Computed values

Q: What does GGA-PBE give for a neutral vacant C site (next to 3 Mo and 1 Si) in hexagonal MoSiC<sub>2</sub> (P6<sub>3</sub>mc) (32-atom cell, from the pure elements)?
A: The defect formation energy is -0.05 eV.

Q: What does PBE+D3(BJ) give for an atomically thin sheet of trigonal HfSeTe (P3m1) (3 layers)?
A: The energy of cleavage is 0.48 J m-2.

Task: estimate the GGA-PBE result for the (11-20) surface of NiAgIn3 (P3m1) (7.0 Å film).
Answer: E<sub>vac</sub> − E<sub>F</sub> 4.17 eV

Task: estimate the DFT-LDA result for a Si-for-N substitution (next to 1 Ga, 2 Mg and 1 Sn) in monoclinic MgScGaSnN<sub>4</sub> (Pm) (under +3.6% of biaxial strain in the (100) plane (on the ordered crystal's own axes), 1 in 16).
Answer: total spin moment per cell 0.996 μ_B and largest atomic spin magnetic moment 0.668 μ_B

Q: What does GGA-PBEsol give for a (11-20)-oriented surface of hexagonal NiCu (P-6m2) (3.7 Å film)?
A: The surface formation energy is 2.40 J m-2.

Task: estimate the GGA-PBE result for a (10-10)-oriented surface of InN (9.2 Å film).
Answer: surface formation energy 1.17 J m-2

Q: What does MS2 give for an atomically thin sheet of rhombohedral BN (5 layers) (remark: doubtful)?
A: The valence band maximum below the vacuum level is 5.44 eV.

Q: What does r²SCAN give for an Ag-for-Ca substitution in trigonal CaZn<sub>2</sub>Sb<sub>2</sub> (P-3m1) (1 in 6) (remark: doubtful: it includes the strain energy of another functional's geometry)?
A: The substitution energy E<sub>sub</sub> is 3.27 eV.

Q: What does PET-MAD-S 1.6 (machine-learned potential) give for a neutral vacant Ga site (site 1 of 2) in hexagonal InGa<sub>2</sub>P<sub>3</sub> (P6<sub>3</sub>mc) (36-atom cell, from the pure elements)?
A: The defect formation energy is 4.65 eV.

Q: What does r²SCAN give for a neutral Si-on-Ge antisite in Pt4GeSi3 (Pmc21) (32-atom cell, from the pure elements) (remark: doubtful: it includes the strain energy of another functional's geometry)?
A: The defect formation energy is -0.40 eV.

Task: estimate the MACE-MPA-0 (machine-learned potential) result for an I-for-Se substitution (next to 2 As and 4 Sb) in monoclinic AsSbSeTe<sub>2</sub> (C2) (1 in 6).
Answer: substitution energy E<sub>sub</sub> -0.01 eV

Q: What does r2SCAN+D3(BJ) give for YTaSe2S4 (Pm)?
A: The crystal density is 5.293 g cm⁻³, the average distance from each atom to its closest neighbor is 2.376 Å, the unit cell dimension a is 5.237 Å, the b-axis lattice constant is 3.579 Å, the unit-cell edge length c is 9.370 Å and the β (conventional cell) is 96.69 °.

Task: estimate the r²SCAN result for a neutral C interstitial in Cu (Fm-3m) (27-atom cell, from the pure elements).
Answer: defect formation energy 2.76 eV

As measured, SnO2 (rutile, P42/mnm) has an ionisation energy of 8.5 eV.
Q: What does HSE06@PBE give for a (0001)-oriented surface of trigonal SnO<sub>2</sub> (P3<sub>2</sub>21) (6.4 Å film)?
A: The valence band maximum below the vacuum level is 9.33 eV.

Q: What does GGA-PBEsol give for orthorhombic In<sub>2</sub>Ga<sub>2</sub>TeSe<sub>3</sub> (Fmm2)?
A: The mean separation ⟨d⟩ between tellurium and its 2 closest neighbors is 2.637 Å.

Task: estimate the GGA-PBE result for orthorhombic YSc<sub>2</sub>AlN<sub>4</sub> (Pmm2).
Answer: harmonic mean of the directional hole effective masses 0.305 m_e

Task: estimate the GGA-PBEsol result for a (11-20)-oriented surface of rhombohedral InGa<sub>3</sub>AlP<sub>5</sub> (R3m) (5.9 Å film).
Answer: calculated E<sub>g</sub> (direct) 0.566 eV

Q: What does PBE+D3(BJ) give for an atomically thin sheet of rhombohedral VS<sub>2</sub> (R-3m) (3 layers)?
A: The electronic DOS in a window of about ±0.2 eV centered on the Fermi energy is 0.715 states/eV per atom.

Q: What does GGA-PBE give for orthorhombic Pt<sub>10</sub>Tl<sub>2</sub>AsP (Pmmm)?
A: The electronic DOS in a window of about ±0.4 eV centered on the Fermi energy is 0.257 states/eV per atom.

Task: estimate the GGA-PBE result for a thin (10-10)-oriented layer of TiS (about 8 Å thick).
Answer: unit cell dimension a 3.259 Å, b-axis lattice constant 6.465 Å, average distance from each atom to its closest neighbor 2.398 Å and thickness excluding van der Waals radii 7.535 Å

Task: estimate the PBE+D3(BJ) result for a (110)-oriented surface of orthorhombic ordered SnS<sub>1.5</sub>Se<sub>0.5</sub> (Imm2) (5.2 Å film).
Answer: valence band maximum below the vacuum level 5.67 eV

Task: estimate the GGA-PBE result for a Pb-for-Sb substitution (5-fold site) in tetragonal LaPd<sub>2</sub>Sb<sub>2</sub> (P4/nmm) (25% Pb).
Answer: electronic DOS in a window of about ±0.4 eV centered on the Fermi energy 0.466 states/eV per atom

Q: What does GGA-PBE give for rhombohedral Mg<sub>2</sub>TiGeO<sub>6</sub> (R3)?
A: The calculated E<sub>g</sub> is 3.19 eV.

Q: What does PBE+D3 give for a (10-10)-oriented surface of wurtzite AlP (P6<sub>3</sub>mc) (10.0 Å film)?
A: The E<sub>vac</sub> − E<sub>CBM</sub> is 3.87 eV.